Simulation summary

Formula & Symmetry & Case & lab value & Method & Remark & Transverse sound velocity v$_{t}$ of the polycrystalline aggregate [km/s] & Debye temperature Θ$_{D}$ from the average sound velocity [K] \\
\hline
W2CoPt2Ni & P4mm & on the lattice of Fe2CoPt2Ni & - & DFT (r2SCAN) & - & 2.982 & 422.9 \\
Al$_{7}$P$_{4}$Sb$_{3}$ & R3 & - & - & DFT (PBEsol) & - & 3.315 & 381.9 \\
SrMoWS$_{6}$ & C2/c & - & - & PET-OMAD-S (machine-learned potential) & - & 1.961 & 231.0 \\
Fe$_{5}$Pt$_{3}$ & I4/mmm & - & - & DFT (PBEsol) & - & 2.331 & 331.8 \\
ordered HgSn$_{0.5}$Si$_{0.5}$P$_{2}$ & Ama2 & - & - & PET-MAD-S 1.6+D3(BJ) (machine-learned potential) & - & 2.288 & 268.0 \\
MgZrPd$_{2}$ & P6$_{3}$/mmc & - & - & DFT (PBEsol) & - & 2.304 & 297.2 \\
GaBN$_{2}$ & R3m & - & - & DFT (PBEsol) & - & 5.051 & 817.9 \\
Co$_{3}$Ru$_{2}$ & P4/mmm & - & - & DFT (PBEsol) & - & 3.859 & 565.5 \\
MnFe$_{8}$Pt$_{3}$Pd$_{4}$ & P4mm & - & - & DFT (r2SCAN) & - & 2.603 & 362.2 \\
Cu$_{2}$HgGeTe$_{4}$ & Aem2 & - & - & PET-MAD-S 1.6 (machine-learned potential) & - & 1.604 & 174.4 \\
VAg$_{6}$In & P4/mmm & - & - & DFT (r2SCAN) & not the ground state & 1.651 & 212.6 \\
Mg$_{2}$CdSnSe$_{4}$ & C2 & - & - & SevenNet-l3i5 (machine-learned potential) & - & 2.235 & 259.6 \\
GdCoPbSi$_{2}$ & Ama2 & - & - & PET-OMat-S (machine-learned potential) & - & 2.146 & 267.1 \\
CaLaGaSn & Amm2 & - & - & DFT (PBEsol) & - & 2.342 & 254.1 \\
SrPtSbAs & Cm & - & - & PET-OMAD-S (machine-learned potential) & - & 1.610 & 187.1 \\
La$_{3}$CuO$_{6}$ & P2/m & - & - & DFT (r2SCAN) & - & 2.883 & 391.1 \\
Sr$_{2}$AuSn & Amm2 & on the lattice of Sr2AuAl & - & hybrid DFT (HSE06) & - & 1.211 & 127.9 \\
fergusonite LuNbO4 & C2/c & on the lattice of DyNbO4 & - & DFT (r2SCAN) & - & 2.810 & 404.4 \\
B3AlP3As & Pmm2 & - & - & DFT (PBEsol) & - & 4.970 & 681.2 \\
NbS$_{2}$ (niobium disulfide) & Pa-3 & - & NbS2 (P63/mmc): Debye temperature 304 K (powder, calorimetric, relaxation calorimetry) & HSE06+D3(BJ) & - & 2.819 & 362.3 \\
ordered CdS$_{0.75}$Te$_{0.25}$ & Pm & - & - & DFT (PBEsol) & - & 1.739 & 194.9 \\
ScNbO$_{4}$ (scandium niobate) & Cmmm & - & - & DFT (PBEsol) & - & 4.409 & 644.4 \\
AgHg2InSe4 & Ama2 & - & - & PET-MAD-S 1.6 (machine-learned potential) & - & 1.301 & 142.8 \\
Mn$_{3}$Fe$_{3}$PdNi & Cmme & - & - & MACE-MPA-0 (machine-learned potential) & - & 2.395 & 343.0 \\
LiMnIrO$_{6}$ & P-31c & - & - & PET-OMat-S (machine-learned potential) & - & 2.309 & 341.9 \\
ordered Cd$_{0.25}$Hg$_{0.25}$Zn$_{0.5}$S & Ama2 & - & - & PET-OMAD-S (machine-learned potential) & - & 2.094 & 250.1 \\
InGa$_{5}$P$_{3}$As$_{3}$ & Pmm2 & - & - & DFT (PBEsol) & - & 3.005 & 353.3 \\
InPd$_{4}$BiSb$_{2}$ & Cc & - & - & PET-OMat-S (machine-learned potential) & - & 1.565 & 189.4 \\
Y$_{3}$IrCuNiAl$_{3}$ & P-62c & - & - & SevenNet-0 (machine-learned potential) & - & 1.864 & 234.6 \\
La$_{2}$MnPd$_{3}$P$_{4}$ & P-4m2 & - & - & DFT (PBEsol) & not the ground state & 2.679 & 345.1 \\
Sr$_{6}$AgPt & P3 & - & - & PET-OMat-S (machine-learned potential) & - & 1.629 & 151.4 \\
Cu2CdSiS4 & Ama2 & - & - & PET-OMat-S (machine-learned potential) & - & 1.908 & 233.9 \\